Simulation summary

Q: What does HSE06 give for HgYCsTe3 (#63)?
A: The computed minimum direct energy gap is 1.74 eV and the computed band gap with SOC is 1.49 eV.

Task: estimate the r2SCAN result for 6H-Al3Pu.
Answer: volume per atom 19.2 Å3/atom

Task: estimate the DD-RSH-CAM with spin-orbit coupling result for Y2O4 (#12).
Answer: computed energy by which the lowest direct gap exceeds the band gap with the DD-RSH-CAM functional 0.13 eV

Q: What does r2SCAN give for PbZr3 (#82)?
A: The mass density is 8.27 g/cm3, the energy above the convex hull of competing phases is 38 meV/atom, the cohesive energy Ec is 5.19 eV/atom and the N(EF) is 1.11 per eV per atom.

Q: What does r2SCAN give for the GaRhU(11-21) surface (#189)?
A: The adsorption energy E_ads of H at the r2SCAN level is -0.59 eV, the adsorption energy E_ads of O at the r2SCAN level is -2.44 eV and the E_ads(H) − E_ads(O) (r2SCAN) is 1.84 eV.

In the lab, WZnSrBaO6 (Fm-3m) shows a band gap of 3.5 eV (powder, 295 K, diffuse reflectance).
Task: estimate the r2SCAN+rVV10 result for WZnSrBaO6 (#216).
Answer: computed bandgap 3.35 eV

Q: What does r2SCAN give for the (20-1) surface of Nb12O29 (C2/m)?
A: The surface energy σ is 0.79 J/m2.

Task: estimate the r2SCAN result for the V8SnCa7O16(100) surface (#5) (remark: may be polar).
Answer: surface energy σ 0.85 J/m2

Q: What does r2SCAN+rVV10 give for lanthanum stannate (#12)?
A: The volume per atom is 17.7 Å3/atom.

Q: What does r2SCAN give for Ni6WTi (#123)?
A: The volume per atom is 11.5 Å3/atom.

Task: estimate the r2SCAN result for Re2Sc5C7 (#65).
Answer: E_surf for the lowest-energy termination of the most easily formed face 1.49 J/m2 and work function ϕ of the energetically favoured termination of the easiest-to-form crystal face 3.40 eV

Q: What does r2SCAN give for RbNa2BN2 (I4/mmm)?
A: The volume per atom is 15.7 Å3/atom.

Task: estimate the PBEsol result for the Cr7Nb6(01-12) surface (#166) (without spin polarization).
Answer: WF 4.38 eV

Q: What does r2SCAN+rVV10 give for GeSbTe3 (R3m)?
A: The net spin moment is 0.00 μB/atom.

Q: What does an optimally tuned hybrid with spin-orbit coupling give for HgAg2SI2 (#36)?
A: The computed bandgap is 3.07 eV.

Task: estimate the r2SCAN result for GaCr5 (#164).
Answer: net spin moment 0.50 μB/atom

As measured, VNdO3 (Pm-3m) has a volume of 11.77 Å³/atom (diffraction).
Task: estimate the r2SCAN+U result for VNdO3 (#11).
Answer: volume per atom 11.9 Å3/atom

Task: estimate the HSE06 result for Ta16NiMg7O48 (#69).
Answer: formation enthalpy -2.93 eV/atom

Q: What does HSE06 give for Cu2SiTe3 (Cc)?
A: The hole Fermi surface complexity factor (HSE06) is 1.3, the mh* in the lightest direction (HSE06) is 0.12 m0, the maximum effective mass of holes over all directions with the HSE06 hybrid functional is 0.79 m0, the minimum vertical separation between the two highest valence bands near the VBM (HSE06) is 0.09 eV, the assured HSE06 complexity factor for holes is 1.3 and the assured HSE06 hole DOS effective mass is 0.32 m0.

Task: estimate the r2SCAN result for the Al4Fe3Mn(104) surface (#123).
Answer: surface energy σ 1.60 J/m2

Q: What does r2SCAN give for Ga3MgTb (#63)?
A: The average vacancy-set energy is 1.35 eV.

Experiment gives HfN (Fm-3m) a density of 13.8 g/cm³ (cubic, 298 K) and a cohesive energy of 8.03 eV per atom (NaCl type).
Q: What does r2SCAN give for rock-salt HfN (Fm-3m)?
A: The mass density is 13.80 g/cm3, the energy above the convex hull of competing phases is 39 meV/atom, the cohesive energy Ec is 7.45 eV/atom and the N(EF) is 0.30 per eV per atom.

Q: What does PBEsol give for CaTi2SnO6 (Pmn21)?
A: The volume per atom is 11.7 Å3/atom.

Q: What does r2SCAN+rVV10 give for CdMg2O3 (#164)?
A: The net spin moment is 0.00 μB/atom.